First-principles data

Experimentally, unstrained CdO (Fm-3m) has a band gap of 0.8 eV.
Task: estimate the HISS result for rock salt CdO (biaxially strained by -0.8% in the (001) plane).
Answer: computed band gap 1.83 eV

Experimentally, GaPO4 (P3121) has a band gap of 7.1 eV.
Task: estimate the SCAN result for GaPO4 in I-4.
Answer: computed band gap 5.37 eV

In the lab, CuAl2 (I4/mcm) shows a formation enthalpy of -9.75 kcal/mol (298 K).
Q: What does PET-MAD-S 1.6 (machine-learned potential) give for CuAl2 in P2/m?
A: The formation energy is -0.10 eV per atom.

Task: estimate the PBEsol result for CsO2Cl in #63.
Answer: computed smallest direct gap 2.615 eV